Simulation summary

Crystal & Space group & System & Theory & Result & experimental value \\
\hline
EuThN$_{2}$ & R$\bar{3}$m & - & r2SCAN & largest atomic moment 6.60 μB; magnetisation 0.00 T; size of the spin polarisation at Fermi level 0.0 %; lead of parallel spins over the best other order -10 meV per magnetic atom & - \\
Cs$_{6}$Al$_{4}$O$_{9}$ & R$\bar{3}$m & - & HSE06 & calculated band gap 4.2 eV & - \\
InAsO$_{3}$ & R$\bar{3}$ & - & vdW-DF3-opt2 & net magnetic moment 0.0 μB/atom & - \\
HgTh(AsO$_{4}$)$_{2}$ & I$\bar{4}$ & - & r2SCAN+rVV10 & mean electron effective mass 0.37 m_e & - \\
Tl$_{2}$CaO$_{4}$ & Fd$\bar{3}$m & - & r2SCAN & volume 16 Å³/atom & Tl2CaO4 (Cmcm): volume = 13.72 Å³/atom (diffraction) \\
PdGeP & P2$_{1}$3 & - & r2SCAN & density 6.76 g/cm³; energy above competing phases 187 meV/atom; cohesive energy 3.99 eV/atom; states at Fermi level 0.65 per eV per atom & - \\
Li$_{2}$CuP & P6$_{3}$/mmc & - & r2SCAN & formation energy -0.6 eV/atom & - \\
ZrGa$_{2}$ & I4$_{1}$/amd & - & r2SCAN & shear modulus 70 GPa; Young's modulus 173 GPa & - \\
Th4CN3 & Pm-3m & (310) surface & r2SCAN & surface energy 1.4 J/m2 & - \\
Ni$_{4}$Al$_{3}$Si$_{5}$ & P$\bar{4}$3m & - & r2SCAN & net magnetic moment 0.0 μB/atom & - \\
ordered Ta$_{0.5}$Nb$_{0.5}$VO$_{5}$ & P2$_{1}$/c & interstitial H atom & the study of a defect (r2SCAN+rVV10, against HSE06's band edges, with one trapped carrier's self-interaction removed) & defect's formation energy in mid-gap, under the growth that favours it -0.89 eV & - \\
Cl|Si1Ge1Si2|F at +2% strain with 25×10¹² electrons per cm² & - & - & Quantum ESPRESSO (PBE, charged gate) & Stark shift of the gap 32 meV; gate voltage 1.55 V; capacitance-equivalent thickness 1.57 nm & - \\